crystal	space group	case	expt.	method	remark	result
Co2PBr	P-6m2	(11-20) surface, 4.8 Å film	-	GGA-PBEsol	-	E_surf 0.75 J/m²
Mg6As2BiSb	#42	-	-	SevenNet-0 (machine-learned potential)	-	volume 27.2 Å³/atom
InAlO2	#194	neutral In vacancy, pure-element reservoirs, 32-atom supercell	-	MACE-MPA-0 (machine-learned potential)	-	formation energy E_f 0.36 eV
In2GaPAs2	#8	-	-	PET-MAD-S 1.6 (machine-learned potential)	-	lowest ω_opt(Γ) (< 0 if imaginary) 63.05 cm⁻¹
ZrScBC2	#63	-	-	PET-OMAD-S (machine-learned potential)	-	volume 11.5 Å³/atom
Au2InGa2	#194	Cd substituting for Ga, Cd doping level: 25%	-	r²SCAN	-	unit-cell parameter a 4.269 Å; c lattice constant 13.27 Å; avg. dopant–NN distance (7 neighbors) 2.847 Å; relative change in volume per atom 3.600 %
ZrSSe	#156	2D sheet, 2 layers thick	-	PBE+D3(BJ)	-	average nearest-neighbour interatomic distance 2.601 Å; vertical height h between the lowest and highest atoms 8.960 Å; average spacing between adjacent layers 5.908 Å
(11-20)-oriented AuCrO2 surface	#166	6.1-Å-thick slab	-	GGA-PBE	-	average nearest-neighbour interatomic distance 1.963 Å; vertical distance between the film's topmost and bottommost nuclei 4.456 Å; minimum distance between any two atoms 1.890 Å
In3Se2S	Cm	sheet, 1 layer	-	HSE06@PBE	-	calculated bandgap 2.45 eV
(001)-oriented c-titanium disulphide surface	-	12.0-Å-thick slab	-	GGA-PBE	-	average nearest-neighbour interatomic distance 2.370 Å; vertical distance between the film's topmost and bottommost nuclei 10.23 Å; minimum distance between any two atoms 2.298 Å
(110)-oriented zinc-blende boron nitride surface	-	7.7-Å-thick slab	-	PW91	doubtful: it includes the strain energy of another functional's geometry	E_surf 2.80 J/m²
Cd5HgS3Te3	#156	I substituting for Te (site 2 of 3), 1 of 9 replaced	-	GGA-PBEsol	-	substitution energy 0.00 eV
(010)-oriented monoclinic hafnium(IV) oxide surface	-	7.7-Å-thick slab	-	GGA-PBE	-	VBM depth below vacuum 3.69 eV
(010)-oriented PdPTe surface	#8	7.3-Å-thick slab	-	GGA-PBEsol	doubtful: it includes the strain energy of another functional's geometry	E_surf 0.75 J/m²
Al3InGa2N6	#1	Fe substituting for Al (site 2 of 3), 1 of 9 replaced	-	GGA-PBE	-	calculated width of the largest electronic gap close to EF 1.107 eV; calculated energy separation between the highest filled and lowest empty states 1.107 eV
hexagonal dieuropium trioxide	-	-	Eu2O3 (Ia-3): density = 7.29 g/cm³	GGA-PBE	-	unit-cell parameter a 3.781 Å; c lattice constant 5.951 Å; crystallographic density Dx 7.933 g/cc; average nearest-neighbour interatomic distance 2.344 Å; minimum distance between any two atoms 2.274 Å
TiSiO4	Cmmm	-	-	GGA-PBEsol	-	volume 9.1 Å³/atom
tantalum monoboride (TaB)	#63	(001) surface, 4.7-Å-thick slab	-	WC	-	density of electronic states g(E) within roughly 0.2 eV on either side of the Fermi level 0.384 states/eV per atom
PdPtSe4	#14	-	-	MACE-MPA-0 (machine-learned potential)	-	enthalpy of formation -0.25 eV atom⁻¹
Hf3Ge2SiN8	#12	-	-	GGA-PBE	doubtful: it includes the strain energy of another functional's geometry	enthalpy of formation -0.73 eV atom⁻¹
HfTiO4	I41/a	-	HfTiO4 (alloy, Pbcn): static permittivity = 33 (293 K, dielectric measurement at 1 kHz)	GGA-PBEsol	-	ε(0) 31.2
W3MoSi8	#71	neutral Si vacancy (site 2 of 3), pure-element reservoirs, 36-atom supercell	-	TPSS	doubtful: it includes the strain energy of another functional's geometry	formation energy E_f 3.12 eV
(001)-oriented PtSn4 surface	#68	9.6-Å-thick slab	-	GGA-PBEsol	-	density of electronic states g(E) within roughly 0.2 eV on either side of the Fermi level 0.552 states/eV per atom
KNaH2	P4/mmm	(110) surface, 15.4 Å film	-	HSE	-	electron affinity 0.63 eV
Hf2TiNbN4	P2/m	Zr substituting for Hf (site 2 of 2), 1 in 8	-	GGA-PBE	-	density of electronic states g(E) within roughly 0.4 eV on either side of the Fermi level 0.391 states/eV per atom
Cs2YAgF6	Fm-3m	(110) surface, 10.0 Å film	-	GGA-PBE	-	electron affinity 3.28 eV
InAl3	#65	-	-	PBE+D3(BJ)	-	density of electronic states g(E) within roughly 0.4 eV on either side of the Fermi level 0.409 states/eV per atom
L10 AuAg	P4/mmm	-	-	MACE-MPA-0 (machine-learned potential)	-	volume 18.0 Å³/atom
(110)-oriented B2 LaHg surface	-	8.3-Å-thick slab	-	GGA-PBE	-	E_surf 0.66 J/m²
(010)-oriented SnPbSi3CGe4 surface	#8	3.9-Å-thick slab	-	GGA-PBE	-	E_surf 0.49 J/m²
MgZnO2	P3m1	(11-20) surface, 4.9 Å film	-	GGA-PBE	-	electron affinity 3.41 eV
(110)-oriented Zr3Si surface	#86	7.7-Å-thick slab	-	r²SCAN	-	work function φ 3.38 eV